GaNiMn2N (P4/mmm) by LDA -> net magnetic moment 0.58 μB per atom
Au2Mn (I4/mmm) by optB86b-vdW -> net magnetic moment 1.33 μB per atom [experimental value: saturation moment per atom = 1.16 μB (in a saturating field, field-induced ferromagnetic state, above 20 kOe)]
CdMn2GeO6 (P-3m1) by PBEsol -> net magnetic moment 0.69 μB per atom
Al8Cu3Pt2Co3 (Pmm2), +1.2% biaxial strain in the (001) plane by r²SCAN -> net magnetic moment 0.13 μB per atom
CuFeC2O6 (R-3), -0.75% biaxial strain in the (0001) plane by PBE+D2 -> net magnetic moment 0.50 μB per atom
VO2 (P42/mnm), on the lattice of NbO2 by PW91 -> net magnetic moment 0.33 μB per atom
Mn2RhBa3O9 (R3m) by PBE -> net magnetic moment 0.07 μB per atom
CoCdSeTe (Cm) by HSE06 -> net magnetic moment 0.00 μB per atom
ZrMn2 (Fd-3m), on the lattice of ZrV2 by revPBE -> net magnetic moment 0.74 μB per atom
AlMn8Nb3 (P3m1) by PBEsol -> net magnetic moment 0.08 μB per atom
MgAgAs-type SnAuEr by r²SCAN -> net magnetic moment 0.97 μB per atom
WReS4 (P-6m2), on the lattice of TaWS4 by PBE -> net magnetic moment 0.09 μB per atom
CoF2, freestanding sheet by PBEsol -> net magnetic moment 1.00 μB per atom
Mo2NbCoO10 (P4mm) by PBE -> net magnetic moment 0.29 μB per atom
WCrN2 (R-3m) by HSE06 (remark: not the ground state) -> net magnetic moment 0.74 μB per atom
MnCoPtNi (Pmmm) by PBEsol -> net magnetic moment 1.05 μB per atom
Fe3Zr2Ge (P63/mmc) by LAK -> net magnetic moment 0.79 μB per atom
NbRuSr2O6 (I4/m), +0.75% biaxial strain in the (001) plane by PBEsol+D3(BJ)-ATM -> net magnetic moment 0.10 μB per atom
Cu6AgCo (P4/mmm), -3% biaxial strain in the (001) plane, other dimensions held by PBE -> net magnetic moment 0.14 μB per atom
NbFeBa2O6 (P4/mmm), -3% biaxial strain in the (110) plane, other dimensions held by AM05 (remark: not the ground state) -> net magnetic moment 0.35 μB per atom
Co2Si (P63/mmc), on the lattice of Pd2Si by PBE (remark: doubtful) -> net magnetic moment 0.67 μB per atom
Ag2MnN2 (P-3m1) by AM05 -> net magnetic moment 0.47 μB per atom
NiCrTe2 (P-3m1), +3% uniaxial strain along [11-20] by PBEsol -> net magnetic moment 0.68 μB per atom
TiCo2Al (P4/mmm) by LAK (remark: doubtful) -> net magnetic moment 0.29 μB per atom [experimental value: TiCo2Al (Fm-3m): saturation moment per atom = 0.1875 μB (5 K, SQUID magnetometry)]